Relaxed structures from a DFT study of interstitial Co in LiTaO3 (R3c)

They can include metastable forms and reference structures, such as a clean host or a free molecule. Learned potentials proposed many of the starting structures, and made any amorphous part.

A periodic cell (CoLi16O48Ta16, charge +7, atomic moments summing to 3.6 μB), relaxed in r2SCAN with forces of up to 0.30 eV/Å left:
81
Lattice="5.1374 -8.8982 0 -5.1374 -8.8982 0 -5.1374 -2.9661 -9.201" pbc="T T T"
Li -2.578 -7.397 -9.145
Ta -7.637 -10.382 -8.771
Ta -5.191 -14.915 -8.453
Ta -2.642 -10.3 -8.45
Ta -5.078 -5.935 -8.477
O -4.114 -19.612 -7.497
O -6.7 -11.604 -7.491
O -7.199 -8.914 -7.479
O -4.19 -16.19 -7.381
O -6.801 -15.037 -7.431
O -1.622 -15.036 -7.42
O -4.519 -13.326 -7.433
O -1.602 -11.665 -7.41
O -4.241 -10.522 -7.379
O -1.95 -8.829 -7.429
O -4.147 -7.223 -7.422
O -4.434 -4.367 -7.379
Li -5.174 -17.858 -7.109
Li -7.638 -13.331 -7.043
Li -5.202 -8.839 -7.043
Li -2.587 -13.349 -6.823
Ta -5.106 -11.95 -6.262
Li -7.712 -10.396 -6.299
Ta -2.538 -16.228 -6.246
Ta -0.147 -11.869 -6.211
Ta -2.574 -7.409 -6.171
O -3.205 -14.808 -5.158
O -1 -13.172 -5.152
O -6.245 -13.081 -5.164
O -3.542 -12.075 -5.159
O -0.509 -10.266 -5.204
O -6.108 -7.751 -5.176
O -3.249 -5.85 -5.158
O -3.587 -8.75 -5.149
O -0.917 -7.591 -5.134
O -3.344 -17.901 -5.003
O -6.15 -10.405 -5
O -3.397 -2.833 -4.99
Li -5.123 -14.767 -4.584
Li -0.065 -14.842 -4.562
Li -2.569 -10.422 -4.556
Co 2.56 -10.383 -4.061
Ta -2.589 -13.346 -3.857
Ta -5.032 -8.875 -3.849
Ta -0.074 -8.785 -3.848
Ta -2.628 -4.561 -3.848
O -1.708 -18.108 -2.884
O -1.593 -14.669 -2.872
O -4.24 -13.513 -2.883
O 0.88 -13.538 -2.872
O -1.92 -11.811 -2.892
O -4.133 -10.238 -2.878
O 1.107 -10.207 -2.877
O -1.607 -9.121 -2.855
O 0.679 -7.326 -2.886
O -2.001 -2.812 -2.884
O -4.543 -7.384 -2.85
O -1.579 -5.732 -2.842
Li -2.585 -7.42 -2.381
Li -2.575 -16.319 -2.315
Li 0.001 -11.863 -2.331
Li -5.152 -11.828 -2.334
Ta -0.094 -14.817 -1.562
Ta -2.535 -10.457 -1.57
Ta 0.06 -5.846 -1.591
Ta 2.553 -10.377 -1.296
O -3.222 -8.858 -0.655
O -0.943 -7.264 -0.667
O -0.92 -10.619 -0.551
O -3.519 -6.125 -0.623
O -1.056 -16.134 -0.545
O -0.679 -13.309 -0.53
O 1.594 -11.751 -0.466
O -3.562 -11.697 -0.524
O 1.864 -8.839 -0.48
O 1.625 -6.09 -0.521
O -0.637 -4.366 -0.543
O -0.903 -1.621 -0.47
Li 0.01 -17.725 -0.069
Li -0.046 -8.927 -0.035
Li -2.557 -4.497 -0.012

A periodic cell (CoLi16O48Ta16, charge +6, atomic moments summing to 2.7 μB), relaxed in r2SCAN with forces of up to 0.14 eV/Å left:
81
Lattice="5.1374 -8.8982 0 -5.1374 -8.8982 0 -5.1374 -2.9661 -9.201" pbc="T T T"
Li -2.57 -7.417 -9.173
Ta -7.711 -10.383 -8.702
Ta -5.174 -14.923 -8.438
Ta -2.622 -10.31 -8.438
Ta -5.049 -5.922 -8.437
O -4.141 -19.533 -7.489
O -6.692 -11.618 -7.496
O -7.143 -8.895 -7.486
O -4.177 -16.197 -7.383
O -6.791 -15.045 -7.428
O -1.609 -15.045 -7.432
O -4.515 -13.331 -7.439
O -1.573 -11.671 -7.441
O -4.223 -10.531 -7.378
O -1.926 -8.84 -7.434
O -4.124 -7.259 -7.432
O -4.434 -4.419 -7.388
Li -7.639 -13.323 -7.068
Li -5.191 -8.85 -7.067
Li -5.15 -17.867 -7.044
Li -2.566 -13.344 -6.807
Ta -2.509 -16.243 -6.252
Ta -5.104 -11.956 -6.262
Ta -0.089 -11.852 -6.255
Li -7.705 -10.382 -6.266
Ta -2.569 -7.419 -6.168
O -3.19 -14.821 -5.17
O -6.231 -13.103 -5.171
O -0.992 -13.144 -5.173
O -3.54 -12.084 -5.166
O -0.523 -10.293 -5.18
O -6.085 -7.738 -5.169
O -3.245 -5.874 -5.155
O -3.567 -8.771 -5.149
O -0.904 -7.606 -5.142
O -3.333 -17.901 -5.01
O -6.134 -10.412 -5.019
O -3.388 -2.844 -5.018
Li -5.1 -14.778 -4.561
Li -0.073 -14.827 -4.567
Li -2.538 -10.447 -4.562
Co 2.57 -10.39 -4.056
Ta -2.572 -13.35 -3.861
Ta -5.013 -8.884 -3.851
Ta -2.62 -4.572 -3.855
Ta -0.078 -8.8 -3.844
O -1.701 -18.119 -2.891
O -1.566 -14.676 -2.889
O -4.218 -13.547 -2.881
O 0.893 -13.541 -2.878
O -1.917 -11.816 -2.892
O -4.132 -10.255 -2.878
O 1.123 -10.219 -2.89
O 0.68 -7.35 -2.885
O -1.567 -5.733 -2.858
O -1.991 -2.821 -2.897
O -1.602 -9.124 -2.84
O -4.527 -7.401 -2.847
Li -5.123 -11.859 -2.3
Li -0.004 -11.878 -2.306
Li -2.566 -7.413 -2.319
Li 2.564 -7.401 -2.296
Ta -0.08 -14.827 -1.557
Ta -2.536 -10.459 -1.554
Ta 0.044 -5.867 -1.555
Ta 2.567 -10.381 -1.288
O -1.05 -16.153 -0.564
O -3.219 -8.88 -0.639
O -0.984 -7.247 -0.645
O -3.509 -6.123 -0.642
O -0.623 -4.371 -0.556
O -0.667 -13.317 -0.535
O 1.604 -11.762 -0.473
O -3.553 -11.721 -0.536
O -0.91 -10.631 -0.55
O 1.856 -8.858 -0.474
O 1.642 -6.116 -0.531
O -0.893 -1.632 -0.474
Li 0.027 -17.736 0.001
Li -0.074 -8.905 -0.005
Li -2.53 -4.506 -0.001

A periodic cell (CoLi16O48Ta16, charge +5, atomic moments summing to 1.9 μB), relaxed in r2SCAN with forces of up to 0.14 eV/Å left:
81
Lattice="5.1374 -8.8982 0 -5.1374 -8.8982 0 -5.1374 -2.9661 -9.201" pbc="T T T"
Li -2.585 -16.329 -9.196
Li -10.21 -11.798 -9.187
Li -5.182 -11.805 -9.193
Co -2.546 -13.297 -8.577
Ta -5.212 -14.836 -8.513
Ta -7.704 -10.338 -8.455
Ta -2.592 -10.22 -8.533
Ta -5.031 -5.945 -8.541
O -1.78 -14.701 -7.607
O -4.193 -13.287 -7.6
O -1.758 -11.929 -7.617
O -4.234 -19.506 -7.51
O -4.119 -16.067 -7.51
O -6.789 -14.969 -7.499
O -6.645 -11.65 -7.506
O -4.164 -10.563 -7.498
O -7.089 -8.764 -7.514
O -1.892 -8.805 -7.518
O -4.148 -7.238 -7.507
O -4.554 -4.382 -7.522
Li -5.111 -17.797 -6.927
Li -7.682 -13.264 -6.911
Li -5.186 -8.852 -6.904
Li -2.594 -13.313 -6.31
Ta -5.107 -11.793 -6.158
Ta -2.566 -7.373 -6.197
Ta -2.623 -16.28 -6.145
Ta 0.026 -11.871 -6.143
O -6.129 -13.158 -5.264
O -0.67 -10.302 -5.28
O -6.05 -7.566 -5.271
O -3.587 -17.598 -5.222
O -1.022 -13.131 -5.16
O -5.753 -10.293 -5.217
O -3.546 -8.705 -5.22
O -0.924 -7.561 -5.221
O -3.229 -5.857 -5.224
O -3.493 -3.152 -5.215
O -3.181 -14.753 -5.139
O -3.504 -12.059 -5.141
Li -7.694 -10.347 -5.109
Li -5.104 -14.759 -4.596
Li -0.042 -14.778 -4.601
Li -2.558 -10.386 -4.603
Ta -5.056 -8.812 -3.946
Ta -0.078 -8.814 -3.943
Ta -2.571 -4.501 -3.938
Ta -2.57 -13.307 -3.763
O -1.673 -17.858 -2.971
O 0.925 -10.25 -2.964
O -1.833 -2.908 -2.961
O 0.985 -13.507 -2.886
O -4.17 -10.131 -2.886
O -1.676 -9.061 -2.931
O 0.619 -7.382 -2.895
O -4.47 -7.304 -2.926
O -1.557 -5.764 -2.926
O -1.536 -14.608 -2.837
O -4.214 -13.546 -2.842
O -1.945 -11.762 -2.848
Li -2.59 -16.161 -2.408
Li -0.071 -11.894 -2.385
Li -5.045 -11.847 -2.423
Li -2.571 -7.374 -2.234
Ta 2.568 -10.33 -2.045
Ta 0.058 -14.848 -1.584
Ta -2.55 -10.263 -1.594
Ta -0.083 -5.918 -1.592
O -0.978 -16.119 -0.569
O -0.543 -13.215 -0.629
O -3.638 -11.627 -0.639
O -0.94 -10.53 -0.566
O -3.207 -8.788 -0.596
O -1.016 -7.234 -0.596
O 1.643 -6.173 -0.64
O -3.466 -6.111 -0.593
O -0.667 -4.381 -0.573
O 1.71 -11.518 -0.507
O 1.964 -8.991 -0.518
O -1.099 -1.601 -0.523
Li -2.544 -13.305 -0.2

A periodic cell (CoLi16O48Ta16, charge +5, atomic moments summing to 1.9 μB), relaxed in r2SCAN with forces of up to 0.11 eV/Å left:
81
Lattice="5.1374 -8.8982 0 -5.1374 -8.8982 0 -5.1374 -2.9661 -9.201" pbc="T T T"
Li -7.672 -16.278 -9.19
Li -2.62 -16.299 -9.192
Li -5.127 -11.91 -9.193
Ta -7.63 -10.336 -8.535
Ta -2.65 -10.336 -8.534
Ta -5.142 -6.03 -8.54
Ta -5.14 -14.829 -8.358
O -4.244 -19.387 -7.562
O -1.642 -11.773 -7.562
O -4.396 -4.437 -7.562
O -1.584 -15.031 -7.478
O -6.741 -11.654 -7.478
O -4.246 -10.581 -7.519
O -1.949 -8.904 -7.488
O -7.038 -8.83 -7.519
O -4.126 -7.286 -7.521
O -4.107 -16.134 -7.436
O -6.784 -15.07 -7.437
O -4.519 -13.284 -7.439
Li -5.161 -17.692 -6.994
Li -7.612 -13.378 -6.988
Li -2.641 -13.415 -6.995
Li -5.138 -8.896 -6.821
Ta 0.001 -11.869 -6.641
Ta -2.511 -16.372 -6.184
Ta -5.125 -11.785 -6.184
Ta -2.648 -7.443 -6.183
O -3.55 -17.643 -5.166
O -3.134 -14.744 -5.229
O -6.212 -13.146 -5.23
O -3.51 -12.046 -5.153
O -5.782 -10.308 -5.188
O -3.593 -8.753 -5.189
O -0.928 -7.709 -5.226
O -6.041 -7.63 -5.184
O -3.231 -5.901 -5.171
O -0.875 -13.052 -5.116
O -0.597 -10.523 -5.109
O -3.674 -3.124 -5.117
Li -5.135 -14.83 -4.797
Li -7.651 -10.36 -4.575
Li -2.622 -10.34 -4.573
Li -5.148 -5.991 -4.583
Co -0.001 -11.865 -3.976
Ta -2.659 -13.409 -3.921
Ta -0.009 -8.792 -3.918
Ta -2.472 -4.496 -3.924
Ta -5.142 -8.895 -3.845
O 0.788 -13.26 -3.006
O -1.606 -11.852 -2.998
O 0.816 -10.478 -3.001
O -1.668 -18.053 -2.898
O -1.558 -14.615 -2.904
O -4.228 -13.532 -2.896
O -4.081 -10.209 -2.898
O -1.606 -9.144 -2.906
O 0.672 -7.372 -2.9
O -4.523 -7.317 -2.908
O -1.584 -5.794 -2.9
O -1.981 -2.934 -2.915
Li -2.545 -16.354 -2.302
Li -5.11 -11.819 -2.31
Li -2.62 -7.411 -2.306
Li -0.001 -11.857 -1.709
Ta -0.003 -5.934 -1.588
Ta -0.054 -14.832 -1.54
Ta 2.587 -10.427 -1.541
Ta -2.543 -10.341 -1.542
O -3.562 -11.721 -0.665
O 1.9 -8.856 -0.667
O -3.487 -6.121 -0.658
O -1.024 -16.146 -0.619
O -3.195 -8.847 -0.609
O -0.987 -7.266 -0.616
O 1.638 -6.118 -0.611
O -0.669 -4.419 -0.616
O -0.93 -1.712 -0.609
O -0.614 -13.3 -0.541
O 1.55 -11.684 -0.543
O -0.939 -10.612 -0.534
Li -5.139 -8.9 -0.502

A periodic cell (CoLi16O48Ta16, charge +6, atomic moments summing to 2.8 μB), relaxed in r2SCAN with forces of up to 0.13 eV/Å left:
81
Lattice="5.1374 -8.8982 0 -5.1374 -8.8982 0 -5.1374 -2.9661 -9.201" pbc="T T T"
Li -7.672 -16.284 -9.194
Li -2.617 -16.299 -9.197
Li -5.134 -11.906 -9.192
Ta -7.628 -10.333 -8.531
Ta -2.652 -10.335 -8.529
Ta -5.141 -6.032 -8.537
Ta -5.139 -14.829 -8.343
O -4.24 -19.389 -7.562
O -1.642 -11.77 -7.561
O -4.398 -4.44 -7.562
O -1.586 -15.036 -7.473
O -6.736 -11.653 -7.476
O -4.251 -10.574 -7.52
O -1.954 -8.902 -7.481
O -7.028 -8.829 -7.52
O -4.13 -7.294 -7.523
O -4.108 -16.139 -7.429
O -6.787 -15.068 -7.431
O -4.515 -13.283 -7.434
Li -5.161 -17.697 -7.012
Li -7.614 -13.376 -7
Li -2.638 -13.413 -7.011
Li -5.136 -8.898 -6.823
Ta 0.001 -11.871 -6.639
Ta -2.502 -16.38 -6.199
Ta -5.12 -11.773 -6.196
Ta -2.662 -7.444 -6.197
O -3.547 -17.661 -5.168
O -3.141 -14.754 -5.233
O -6.204 -13.145 -5.235
O -3.497 -12.039 -5.156
O -5.77 -10.311 -5.18
O -3.596 -8.741 -5.182
O -0.935 -7.697 -5.229
O -6.05 -7.637 -5.175
O -3.246 -5.893 -5.173
O -0.863 -13.049 -5.108
O -0.598 -10.533 -5.1
O -3.686 -3.116 -5.108
Li -5.137 -14.825 -4.807
Li -7.635 -10.369 -4.598
Li -2.622 -10.329 -4.599
Li -5.161 -5.995 -4.602
Ta -2.68 -13.416 -3.955
Ta 0.002 -8.766 -3.958
Ta -2.457 -4.512 -3.957
Co -0.004 -11.862 -3.944
Ta -5.141 -8.892 -3.839
O 0.779 -13.238 -3.004
O -1.582 -11.856 -3
O 0.8 -10.498 -2.998
O -1.668 -18.067 -2.892
O -1.538 -14.577 -2.904
O -4.227 -13.536 -2.905
O -4.064 -10.203 -2.896
O -1.575 -9.188 -2.906
O 0.669 -7.37 -2.907
O -4.53 -7.306 -2.905
O -1.581 -5.791 -2.908
O -2.028 -2.932 -2.919
Li -2.545 -16.347 -2.299
Li -5.117 -11.822 -2.314
Li -2.612 -7.414 -2.305
Li -0.001 -11.859 -1.669
Ta -0.002 -5.933 -1.584
Ta -0.053 -14.846 -1.518
Ta 2.599 -10.418 -1.515
Ta -2.558 -10.336 -1.517
O -3.563 -11.728 -0.662
O 1.893 -8.854 -0.662
O -3.485 -6.119 -0.653
O -1.03 -16.156 -0.616
O -3.202 -8.839 -0.605
O -0.991 -7.268 -0.622
O 1.642 -6.119 -0.615
O -0.67 -4.414 -0.622
O -0.92 -1.709 -0.603
O -0.609 -13.302 -0.536
O 1.548 -11.681 -0.537
O -0.944 -10.617 -0.529
Li -5.14 -8.898 -0.483

A periodic cell (CoLi38O114Ta38, charge +3), relaxed in r2SCAN:
191
Lattice="7.706 10.3812 4.6005 12.8434 -1.483 -4.6005 -5.1374 11.8642 -4.6005" pbc="T T T"
Li 7.71 10.381 -9.163
O 8.349 8.952 -7.528
O 6.149 10.551 -7.524
O 8.644 11.673 -7.514
Li 5.138 8.906 -6.894
Li 10.263 8.893 -6.872
Li 7.692 13.348 -6.863
Ta 10.284 5.915 -6.176
Ta 2.564 10.411 -6.17
Ta 7.735 10.41 -6.2
Ta 10.248 14.827 -6.169
O 12.262 3.042 -5.233
O 9.287 4.599 -5.21
O 6.805 5.72 -5.213
O 11.948 5.717 -5.225
O 9.642 7.45 -5.216
O 4.509 7.465 -5.225
O 11.836 9.049 -5.231
O 1.557 9.071 -5.225
O 6.724 9.06 -5.22
O -0.932 10.191 -5.222
O 4.222 10.185 -5.226
O 9.363 10.16 -5.22
O 1.921 11.932 -5.213
O 7.074 11.915 -5.22
O 12.205 11.903 -5.224
O 4.134 13.507 -5.212
O 9.283 13.521 -5.218
O 6.792 14.614 -5.223
O 11.92 14.634 -5.25
O 9.645 16.362 -5.183
O 11.834 17.966 -5.183
Li 2.568 7.415 -4.961
Li 10.28 2.944 -4.577
Li 7.73 7.399 -4.578
Li 12.811 7.411 -4.602
Li 0.002 11.89 -4.578
Li 5.138 11.873 -4.566
Li 10.276 11.859 -4.563
Li 7.712 16.315 -4.566
Li 12.838 16.314 -4.567
Ta 10.271 0 -3.882
Ta 7.727 4.444 -3.871
Ta 12.808 4.409 -3.896
Ta 5.214 8.922 -3.943
Ta 10.291 8.873 -3.894
Ta -0.06 8.951 -3.943
Ta 7.693 13.347 -3.862
Ta 12.846 13.35 -3.882
Ta -2.557 13.373 -3.894
Ta 2.562 13.368 -3.871
Ta 15.417 17.784 -3.862
Ta 10.275 17.796 -3.791
O 3.285 5.958 -2.962
O 13.714 5.966 -2.987
O 0.949 7.524 -2.961
O 11.326 7.543 -2.952
O 3.473 8.765 -2.961
O -1.92 14.935 -2.953
O 8.626 -0.207 -2.924
O 5.783 1.534 -2.907
O 10.917 1.543 -2.939
O 3.578 3.124 -2.922
O 8.73 3.126 -2.917
O 13.838 3.127 -2.915
O 6.073 4.23 -2.921
O 11.222 4.276 -2.903
O 8.342 5.984 -2.909
O 6.117 7.584 -2.913
O -1.651 8.687 -2.923
O 8.632 8.685 -2.927
O 13.77 8.699 -2.915
O 0.648 10.405 -2.915
O 5.781 10.435 -2.924
O 10.925 10.406 -2.914
O 16.075 10.39 -2.904
O -1.562 12.031 -2.926
O 3.576 12.043 -2.92
O 8.716 12.023 -2.927
O 13.858 12.02 -2.938
O 0.923 13.131 -2.907
O 6.055 13.14 -2.907
O 11.2 13.127 -2.924
O 16.323 13.122 -2.918
O 3.203 14.896 -2.919
O 8.344 14.88 -2.918
O 13.489 14.88 -2.925
O 0.96 16.478 -2.902
O 6.141 16.472 -2.923
O 11.271 16.462 -2.879
O 16.418 16.47 -2.906
O 3.481 17.581 -2.939
O 8.623 17.601 -2.879
O 13.766 17.584 -2.916
O 10.932 19.325 -2.88
Li 7.713 1.491 -2.267
Li -0.072 5.888 -2.343
Li 5.21 5.888 -2.336
Li 10.277 5.942 -2.253
Li 7.709 10.391 -2.272
Li 12.852 10.391 -2.262
Li 2.57 10.467 -2.341
Li -0.011 14.825 -2.252
Li 5.126 14.83 -2.267
Li 10.28 14.824 -2.295
Li 15.417 14.818 -2.267
Li 7.7 19.277 -2.292
Ta 2.57 7.414 -1.96
Li 15.414 5.934 -1.767
Ta 0.017 2.934 -1.603
Ta 5.147 2.98 -1.576
Ta 10.274 2.952 -1.562
Ta 7.725 7.444 -1.603
Ta 12.856 7.439 -1.568
Ta 17.997 7.392 -1.568
Ta 10.287 11.823 -1.601
Ta -0.035 11.865 -1.603
Ta 5.12 11.864 -1.576
Ta 15.402 11.871 -1.562
Ta 2.582 16.318 -1.562
Ta 7.683 16.292 -1.569
Ta 12.873 16.302 -1.568
Ta 5.098 20.771 -1.6
O 1.933 0.062 -0.62
O 4.142 1.658 -0.614
O 1.66 2.758 -0.631
O 6.787 2.777 -0.611
O 4.49 4.524 -0.626
O 9.639 4.499 -0.628
O 6.648 6.13 -0.631
O 11.853 6.09 -0.649
O 9.344 7.209 -0.623
O 14.487 7.196 -0.583
O 12.208 8.93 -0.619
O 17.33 8.937 -0.649
O 7.058 8.956 -0.631
O 4.115 10.524 -0.624
O 9.257 10.54 -0.618
O 14.399 10.54 -0.621
O 19.554 10.549 -0.622
O 1.643 11.589 -0.632
O 11.92 11.646 -0.62
O 17.058 11.648 -0.628
O 6.769 11.655 -0.615
O 4.478 13.388 -0.611
O 9.623 13.376 -0.621
O 14.77 13.396 -0.612
O 1.562 14.996 -0.627
O 6.69 14.975 -0.611
O 11.849 14.979 -0.624
O 4.218 16.105 -0.612
O 9.348 16.091 -0.625
O 7.051 17.843 -0.626
O 1.931 17.854 -0.622
O 4.128 19.447 -0.618
O 1.631 20.556 -0.619
O 1.7 6.174 -0.536
O 4.078 7.283 -0.536
O 1.929 8.788 -0.536
Li 2.59 4.421 -0.001
Li 7.722 4.462 0.023
Li 5.152 8.926 0.003
Li 10.272 8.898 0.038
Li 15.414 8.892 0.034
Li 7.683 13.333 0.022
Li 12.854 13.34 0.034
Li 2.549 13.352 0.023
Li 5.129 17.79 0.034
Co 2.569 7.415 0.61
Ta 5.189 5.92 0.706
Ta 10.276 5.928 0.718
Ta 2.553 10.432 0.705
Ta 7.677 10.377 0.707
Ta 12.85 10.391 0.738
Ta 5.123 14.813 0.73
Ta 10.259 14.751 0.657
O 3.39 5.928 1.614
O 3.447 8.869 1.614
O 6.007 10.148 1.648
O 5.786 7.455 1.684
O 10.906 7.466 1.676
O 8.686 9.065 1.689
O 13.851 9.063 1.684
O 11.192 10.169 1.673
O 8.343 11.911 1.673
O 6.148 13.513 1.694
O 8.647 14.638 1.686
O 5.764 16.355 1.679
Li 7.711 7.401 2.338
Li 5.146 11.855 2.348
Li 10.283 11.854 2.329

A periodic cell (CoLi38O114Ta38, charge +1, atomic moments summing to 2 μB), relaxed in r2SCAN:
191
Lattice="7.706 10.3812 4.6005 12.8434 -1.483 -4.6005 -5.1374 11.8642 -4.6005" pbc="T T T"
Li 7.707 10.378 -9.165
O 8.351 8.949 -7.525
O 6.142 10.542 -7.524
O 8.629 11.666 -7.52
Li 5.152 8.896 -6.867
Li 10.272 8.899 -6.866
Li 7.702 13.349 -6.864
Ta 10.278 5.925 -6.179
Ta 2.571 10.404 -6.169
Ta 7.718 10.395 -6.19
Ta 10.269 14.826 -6.171
O 12.197 3.009 -5.223
O 9.28 4.605 -5.217
O 6.801 5.722 -5.218
O 11.933 5.73 -5.221
O 4.508 7.463 -5.231
O 9.637 7.46 -5.221
O 1.56 9.071 -5.229
O 6.711 9.059 -5.229
O 11.837 9.065 -5.227
O -0.925 10.18 -5.23
O 4.225 10.189 -5.225
O 9.356 10.172 -5.22
O 1.921 11.928 -5.219
O 7.066 11.914 -5.222
O 12.194 11.917 -5.226
O 4.136 13.512 -5.218
O 9.274 13.511 -5.218
O 6.79 14.619 -5.223
O 11.926 14.631 -5.233
O 9.646 16.36 -5.183
O 11.832 17.968 -5.184
Li 2.568 7.415 -4.735
Li 10.272 2.957 -4.566
Li 7.717 7.411 -4.569
Li 12.816 7.434 -4.601
Li -0.003 11.874 -4.57
Li 5.14 11.873 -4.564
Li 10.273 11.863 -4.564
Li 7.709 16.309 -4.571
Li 12.845 16.315 -4.571
Ta 10.274 -0.002 -3.88
Ta 7.713 4.441 -3.876
Ta 12.844 4.425 -3.905
Ta -0.031 8.925 -3.91
Ta 5.176 8.909 -3.91
Ta 10.28 8.889 -3.885
Ta 7.701 13.346 -3.872
Ta 12.842 13.347 -3.88
Ta -2.567 13.356 -3.885
Ta 2.57 13.357 -3.875
Ta 15.413 17.791 -3.872
Ta 10.274 17.795 -3.788
O 3.247 5.965 -2.968
O 0.973 7.553 -2.967
O 3.485 8.728 -2.968
O 8.625 -0.204 -2.924
O 5.782 1.534 -2.918
O 10.919 1.53 -2.927
O 3.571 3.119 -2.923
O 8.718 3.122 -2.921
O 13.849 3.128 -2.919
O 6.062 4.241 -2.919
O 11.215 4.244 -2.923
O 8.354 5.978 -2.922
O 13.564 5.98 -2.924
O 6.144 7.581 -2.926
O 11.295 7.565 -2.931
O -1.653 8.694 -2.924
O 8.632 8.689 -2.924
O 13.764 8.687 -2.921
O 0.637 10.43 -2.928
O 5.787 10.432 -2.925
O 10.924 10.422 -2.92
O 16.048 10.412 -2.924
O -1.568 12.029 -2.923
O 3.57 12.029 -2.918
O 8.71 12.022 -2.923
O 13.845 12.024 -2.925
O 0.919 13.146 -2.921
O 6.055 13.139 -2.917
O 11.195 13.137 -2.925
O 16.325 13.134 -2.923
O -1.925 14.898 -2.932
O 3.211 14.888 -2.923
O 8.342 14.882 -2.922
O 13.491 14.879 -2.925
O 0.99 16.489 -2.921
O 6.139 16.47 -2.923
O 11.269 16.457 -2.884
O 16.417 16.471 -2.915
O 3.49 17.59 -2.927
O 8.617 17.605 -2.885
O 13.764 17.581 -2.921
O 10.937 19.328 -2.887
Li 7.707 1.489 -2.265
Li -0.015 5.913 -2.28
Li 5.159 5.928 -2.28
Li 10.283 5.927 -2.269
Li 2.559 10.4 -2.281
Li 7.708 10.38 -2.266
Li 12.847 10.38 -2.263
Li -0.002 14.838 -2.269
Li 5.129 14.827 -2.265
Li 10.265 14.815 -2.267
Li 15.416 14.823 -2.265
Li 7.698 19.292 -2.267
Li 15.401 5.925 -1.776
Ta 2.569 7.413 -1.79
Ta -0.005 2.951 -1.589
Ta 5.14 2.971 -1.578
Ta 10.28 2.964 -1.577
Ta 7.72 7.415 -1.588
Ta 12.844 7.42 -1.571
Ta 17.984 7.41 -1.57
Ta 10.282 11.844 -1.589
Ta -0.01 11.874 -1.589
Ta 5.131 11.862 -1.579
Ta 15.409 11.857 -1.578
Ta 2.566 16.317 -1.577
Ta 7.684 16.302 -1.569
Ta 12.863 16.298 -1.568
Ta 5.118 20.764 -1.589
O 1.574 6.06 -0.667
O 4.242 7.231 -0.669
O 1.893 8.957 -0.669
O 1.926 0.051 -0.621
O 4.134 1.65 -0.619
O 1.643 2.752 -0.628
O 6.784 2.767 -0.618
O 4.484 4.504 -0.621
O 9.636 4.499 -0.627
O 6.71 6.091 -0.621
O 11.846 6.085 -0.631
O 9.361 7.21 -0.625
O 14.484 7.193 -0.584
O 7.072 8.946 -0.628
O 12.204 8.942 -0.62
O 17.329 8.944 -0.632
O 4.133 10.53 -0.621
O 9.27 10.54 -0.618
O 14.404 10.539 -0.622
O 19.546 10.534 -0.624
O 1.645 11.664 -0.623
O 6.78 11.653 -0.62
O 11.923 11.653 -0.621
O 17.059 11.651 -0.627
O 4.488 13.391 -0.619
O 9.628 13.388 -0.631
O 14.773 13.391 -0.619
O 1.562 14.993 -0.626
O 6.693 14.978 -0.616
O 11.85 14.975 -0.623
O 4.212 16.104 -0.619
O 9.347 16.094 -0.63
O 7.046 17.844 -0.625
O 1.927 17.851 -0.623
O 4.132 19.441 -0.62
O 1.642 20.554 -0.618
Li 2.568 4.416 0
Li 7.714 4.449 0.034
Li 5.167 8.913 0.005
Li 10.276 8.898 0.036
Li 15.409 8.896 0.031
Li 7.699 13.338 0.031
Li 12.852 13.338 0.036
Li 2.564 13.352 0.034
Li 5.128 17.791 0.036
Co 2.572 7.419 0.613
Ta 5.155 5.944 0.696
Ta 10.274 5.931 0.72
Ta 2.547 10.391 0.694
Ta 7.695 10.378 0.716
Ta 12.845 10.384 0.729
Ta 5.127 14.826 0.725
Ta 10.265 14.788 0.691
O 3.451 5.79 1.676
O 5.779 7.465 1.679
O 10.917 7.465 1.675
O 3.537 8.995 1.675
O 8.7 9.057 1.682
O 13.853 9.063 1.681
O 6.041 10.164 1.669
O 11.192 10.173 1.676
O 8.346 11.908 1.676
O 6.136 13.504 1.681
O 8.629 14.617 1.673
O 5.778 16.357 1.681
Li 7.704 7.41 2.337
Li 5.129 11.856 2.331
Li 10.273 11.859 2.334
